{"compound": "RuRh3", "space_group": "Pmmm, no. 47", "method": "LDA", "θD from the mean sound velocity [K]": 546.7, "experiment": "Rh0.75Ru0.25 (alloy, Fm-3m): Debye temperature = 396.9 K (calorimetric, from 1.4 to 4.2 K data, low-temperature specific heat)"}
{"compound": "RbKCa2As2", "space_group": "P4mm, no. 99", "method": "PBEsol", "θD from the mean sound velocity [K]": 195.8}
{"compound": "WNi2", "space_group": "P6/mmm, no. 191", "method": "PBEsol", "θD from the mean sound velocity [K]": 412.9}
{"compound": "BaPbSe2", "space_group": "R-3m", "method": "PBEsol", "θD from the mean sound velocity [K]": 200.0}
{"compound": "BaMoO4", "space_group": "Cmcm, no. 63", "method": "PBEsol", "θD from the mean sound velocity [K]": 225.4, "experiment": "BaMoO4 (I41/a): Debye temperature = 295 K (calorimetric, relaxation calorimetry at very low temperatures)"}
{"compound": "HfNbSiN", "space_group": "R3m, no. 160", "method": "PBEsol", "θD from the mean sound velocity [K]": 355.4}
{"compound": "Be2SnSiP4", "space_group": "I-4, no. 82", "method": "PBEsol", "θD from the mean sound velocity [K]": 527.4}
{"compound": "Zn2Cd2Se3Te", "space_group": "Pm, no. 6", "method": "SG4", "θD from the mean sound velocity [K]": 197.9}
{"compound": "CdSb2", "space_group": "P-3m1, no. 164", "method": "HSE06", "θD from the mean sound velocity [K]": 182.5}
{"compound": "Hf3TaC4", "space_group": "Pmmm", "method": "PBEsol", "θD from the mean sound velocity [K]": 572.0}
{"compound": "MnSbO2I", "space_group": "P21/m, no. 11", "method": "r2SCAN", "remark": "not the ground state", "θD from the mean sound velocity [K]": 204.8}
{"compound": "SrCaPtZn", "space_group": "F-43m, no. 216", "method": "PBEsol", "θD from the mean sound velocity [K]": 197.4}